Calculated properties

Crystal, Symmetry, System, Method, Remark, Result, measured
ZrNbO4, "R-3m, #166", [11-20] axis strained uniaxially by -2.25%, revTPSS, -, calculated Eg 0.0 eV, -
cubic barium titanate, -, +1.6% (001) biaxial strain, r2SCANh, -, calculated Eg 2.9 eV, "unstrained BaTiO3 (Pm-3m): band gap 3.41 eV (thermal gap from high-temperature equilibrium conductivity (above 600 C), conductivity minimum vs PO2)"
L12 Fe3Pt, Pm-3m, -, WC, -, net spin moment 2.0 μB/atom, "Fe0.75Pt0.25 (alloy, Fm-3m): saturation moment per atom 2.27 μB (experiment)"
ordered Mg0.5Zn0.5Al2O4, "F-43m, #216", -, MACE-MPA-0 (machine-learned potential), -, Hill-averaged shear modulus GH 98.85 GPa; E_Hill 253.1 GPa; elastic constant C11 275.6 GPa; elastic constant C12 150.1 GPa; elastic constant C44 134.1 GPa, -
Pb3HfZr2O9, "Cmmm, #65", -, MACE-MPA-0 (machine-learned potential), without LO-TO splitting, maximum zone-center phonon frequency (no LO-TO splitting) 777 cm⁻¹, -
HfWC2, "R-3m, #166", [1-100] axis strained uniaxially by -1%, PBE, -, calculated Eg 0.0 eV, -
TaS2, -, "sheet, +4% biaxial strain in its plane", PET-OMat-S (machine-learned potential), -, lowest optical phonon frequency at Γ (imaginary shown as negative) 196.9 cm⁻¹, -
Ni6SiGe2, "P-6, #174", -, PET-OMat-S (machine-learned potential), without LO-TO splitting, maximum zone-center phonon frequency (no LO-TO splitting) 378 cm⁻¹, -
GeBi2Sb2Se7, "P3m1, #156", +1% (0001) biaxial strain, rVV10, -, energy relative to the unstrained structure 1.433 meV atom⁻¹; average in-plane stress (tensile positive) 0.809 GPa, -
zinc-blende boron phosphide, -, -, LDA, -, "calculated direct gap Eg,dir 3.430 eV", "BP (F-43m): smallest direct gap 4.25 eV (film, photo- and electroreflectance)"
Se, C2/m, -, PBEsol, "doubtful: the k-mesh, or the interpolation on it, may be too coarse", "near-Fermi-level density of states (DOS, window half-width ≈ 0.2 eV) 0.152 states/eV per atom; avg. Fermi velocity vF 6.014 10⁵ m/s", -
TiAl12, Im-3, -, PBEsol, -, "near-Fermi-level density of states (DOS, window half-width ≈ 0.4 eV) 0.541 states/eV per atom", -
SnZnS2, "P-6m2, #187", -, LDA, -, effective mass of electrons 0.72 mₑ, -
VSi4C4Sn, "P3m1, #156", -, PET-OMat-S (machine-learned potential), without LO-TO splitting, maximum zone-center phonon frequency (no LO-TO splitting) 865 cm⁻¹, -
ordered Cd0.5Zn0.5PtF6, "P-1, #2", -, PBE, doubtful, hole conductivity effective mass (directional harmonic mean) 3.601 mₑ, -
SnHgSeTe, "Pmm2, #25", [001] axis strained uniaxially by -1%, r2SCAN, -, "near-Fermi-level density of states (DOS, window half-width ≈ 0.2 eV) 0.184 states/eV per atom; avg. Fermi velocity vF 7.203 10⁵ m/s; energy relative to the unstrained structure 0.149 meV atom⁻¹; uniaxial stress (tension positive) -0.179 GPa", -
yttrium orthoaluminate (YAlO3), "Imma, #74", -1% (001) biaxial strain, LDA, -, "calculated direct gap Eg,dir 4.223 eV", -
PbVO3, P4mm, -, PET-OMat-S (machine-learned potential), -, mean atomic volume 15 A^3/atom, "volume 13.49 Å³/atom (293 K, diffraction)"
RuCu3, Cmmm, -, PBE, doubtful: it includes the strain energy of another functional's geometry, enthalpy of formation 0.2 eV/atom, -
cotunnite-type titanium dioxide, "Pnma, #62", -, PBEsol, -, mean atomic volume 8 A^3/atom, TiO2 (P42/mnm): volume 10.41 Å³/atom (diffraction)
InSbTe3, "Cm, #8", under 1 GPa pressure, PBEsol, -, mean atomic volume 34 A^3/atom, -
WReO6, "P4/mmm, #123", -, PET-MAD-S 1.6 (machine-learned potential), -, mean atomic volume 13 A^3/atom, -
Ca2TiVO6, "P4/mmm, #123", under 4.5 GPa pressure, PBEsol, -, mean atomic volume 11 A^3/atom, -
RuNiSi2, "P4/mmm, #123", under 6 GPa pressure, PBEsol, -, lowest optical phonon frequency at Γ (imaginary shown as negative) 137.4 cm⁻¹, -
ordered Hf0.5Ti0.5N, "P-6m2, #187", -, PBEsol, doubtful, avg. Fermi velocity vF 4.252 10⁵ m/s, -
ordered Mg0.5Cd0.5Al2O4, "F-43m, #216", -, PBE, -, D_calc 4.277 g/cm^3; mean nearest-neighbour distance 1.960 angstrom; lattice parameter a 8.333 angstrom; average distance from the Cd site to its 4 nearest neighbors 2.095 angstrom, -
ordered In0.75Al0.25P0.5As0.5, "Cm, #8", -, PBE, -, calculated Eg 0.4 eV, -
VNbS4, Cmmm, -, PBE, -, d_max from Nb to its first coordination shell 2.509 angstrom, -
ordered In0.5Ga0.5AlO3, "R3, #146", "(10-10) plane strained biaxially by -3.6%, remaining dimensions unchanged", MACE-MPA-0 (machine-learned potential), -, energy relative to the unstrained structure 40.49 meV atom⁻¹; average in-plane stress (tensile positive) -19.50 GPa, -
MnGa, "Pm-3m, #221", -, PBE, not the ground state, "near-Fermi-level density of states (DOS, window half-width ≈ 0.4 eV) 1.154 states/eV per atom; maximum atom-resolved spin moment 3.086 μB", -
delafossite silver indium oxide, -, -, r2SCAN+rVV10, -, Hill-averaged shear modulus GH 29.32 GPa; E_Hill 81.87 GPa; elastic constant C11 184.8 GPa; elastic constant C12 78.96 GPa; elastic constant C13 92.06 GPa, -
Sc2NbVMg4Sb4, "C222, #21", -, PBEsol, -, calculated Eg 0.0 eV, -